First-principles data

CsTlBe2V2O8 (P-3m1) was studied in r²SCAN+rVV10, where its heat of formation equals -2.52 eV atom⁻¹.
tetragonal BaO6PbTi2 (I4mm) was studied in DFT-r2SCAN, where its G-modulus equals 56 GPa and its Young's modulus equals 140 GPa.
Within r²SCAN+rVV10, trigonal Cl7Cr3Se (P3m1) is found to have an atomic volume of 22.0 Å3/atom.
MoReB (P4/mbm) was studied in DFT-r2SCAN, where its crystal density equals 13.75 g/cm3, its cohesive energy of the solid equals 6.76 eV atom⁻¹ and its D(E_F) equals 0.53 per eV per atom.
BPO4 (C2221) was studied in evGW0 from r²SCAN, where its lowest direct quasiparticle bandgap at the evGW₀ level equals 11.11 eV.
rhombohedral MgNaO4V (R-3) was studied in r²SCAN+rVV10, where its G-modulus equals 34 GPa and its Young's modulus equals 89 GPa.
Within r²SCAN+U, trigonal F6VZr (P-31m) is found to have an atomic volume of 15.5 Å3/atom. Experiment gives F6VZr (Fm-3m) a volume of 16.74 Å³/atom (diffraction).
Within DFT-r2SCAN, orthorhombic BMnTi (Pnma) is found to have a heat of formation of -0.57 eV atom⁻¹.
orthorhombic Ga7ZnZr2 (Pmmm) was studied in DFT-PBE, where its calculated E_g equals 0.00 eV.
MnCoNiGe (F-43m) was studied in DFT-r2SCAN, where its crystal density equals 8.43 g/cm3, its cohesive energy of the solid equals 4.41 eV atom⁻¹ and its D(E_F) equals 0.246 per eV per atom.
monoclinic Bi3BrSe4 (C2/m) was studied in r²SCAN+rVV10, where its atomic volume equals 28.8 Å3/atom.
Within r²SCAN+rVV10, NaBO2 (R-3c) is found to have a magnetic moment per atom of 0.00 μB per atom.
tetragonal F6RhTl2 (I4/mmm) was studied in DFT-r2SCAN, where its magnetic moment per atom equals 0.00 μB per atom.
Within r²SCAN+rVV10, 2H-Br2La is found to have a crystal density of 4.91 g/cm3, an E_compound − E_competing phases of 19 meV per atom and a cohesive energy of the solid of 4.46 eV atom⁻¹.
Within r²SCAN+U, orthorhombic Co2Cs3Fe3O10 (P2_12_12) is found to have a heat of formation of -1.50 eV atom⁻¹.
cubic AlF6In2Na (Fm-3m) was studied in DFT-r2SCAN, where its G-modulus equals 11.6 GPa.
orthorhombic Mn2O3 (Pmma) was studied in DFT-r2SCAN, where its magnetic moment per atom equals 0.00 μB per atom.
Within DFT-PBE, orthorhombic PRhS (Pmn2_1) is found to have a crystal density of 5.84 g/cm3, an E_compound − E_competing phases of 39 meV per atom and a cohesive energy of the solid of 4.81 eV atom⁻¹. When PRhS (pyrite type) is measured, the density is 6.14 g/cm³ (298 K, X-ray density).
rhombohedral Ba6Ni2O9 (R-3) was studied in r²SCAN+U, where its atomic volume equals 18.0 Å3/atom.
Within DFT-r2SCAN, rhombohedral Bi2MnTe4 (R-3m) is found to have an atomic volume of 33.2 Å3/atom. Experiment gives Bi2MnTe4 (R-3m) a volume of 31.69 Å³/atom (diffraction).
Within DFT-r2SCAN, monoclinic IrNaO8Ru3 (Cm) is found to have a crystal density of 7.41 g/cm3, a cohesive energy of the solid of 4.99 eV atom⁻¹ and a D(E_F) of 0.229 per eV per atom.
Within DFT-PBE, LiCa3Sn2 (Pmc21) is found to have an atomic volume of 29.1 Å3/atom.
Within r²SCAN+rVV10, Nb9O18I10 (P-1) is found to have a crystal density of 4.41 g/cm3, an E_compound − E_competing phases of 28 meV per atom and a cohesive energy of the solid of 5.57 eV atom⁻¹.
rhombohedral CuFe3O6 (R-3) was studied in DFT-r2SCAN, where its atomic volume equals 9.8 Å3/atom.